Calculated properties

Task: estimate the HSE06 result for GdLuO3 (R-3).
Answer: volume 14.5 Å³ per atom

Q: What does r2SCAN give for cubic intermetallic RhIrAl2 (Fm-3m)?
A: The volume is 13.3 Å³ per atom.

Experimentally, FeO2 (P1) has a volume of 14.21 Å³/atom (diffraction).
Task: estimate the r2SCAN result for FeO2 (P42/mnm).
Answer: volume 9.8 Å³ per atom

Task: estimate the r²SCAN+U result for orthorhombic manganese ruthenium oxide Mn7RuO16 (Cmmm).
Answer: volume 9.4 Å³ per atom

Task: estimate the r²SCAN+D4 result for orthorhombic CdSb2Se2S2 (Pnma).
Answer: volume 25.6 Å³ per atom

Task: estimate the r²SCAN+U result for triclinic W3O6(BO3)2 (P1).
Answer: volume 12.2 Å³ per atom

Task: estimate the HSEsol result for trigonal lanthanum aluminum nitride LaAlN2 (P3121).
Answer: volume 14.2 Å³ per atom

Task: estimate the r²SCAN+rVV10 result for Zn(NO2)F3 (P63/m).
Answer: volume 12.4 Å³ per atom

Task: estimate the r²SCAN+rVV10 result for rhombohedral HfNbONS2 (R3m).
Answer: volume 15.8 Å³ per atom

Task: estimate the r2SCAN result for Pt5Si3 (Fmmm).
Answer: volume 15.7 Å³ per atom

Task: estimate the r²SCAN+U result for orthorhombic magnesium manganese oxide Mg3MnO4 (Cmmm).
Answer: volume 9.8 Å³ per atom

Q: What does r2SCAN give for tetragonal Cs5Ag2PO4 (P-42m)?
A: The volume is 30.0 Å³ per atom.

Q: What does r²SCAN+D4 give for trigonal bismuth scandium telluride BiSc2Te3 (P-3m1)?
A: The volume is 31.4 Å³ per atom.

Q: What does r²SCAN+U give for AgCuO (Cmme)?
A: The volume is 15.1 Å³ per atom.

Q: What does r2SCAN give for tetragonal gallium monoxide (P42/m)?
A: The volume is 16.6 Å³ per atom.

Q: What does r2SCAN give for tetragonal Ac2Hf2O5S2 (I4/mmm)?
A: The volume is 18.7 Å³ per atom.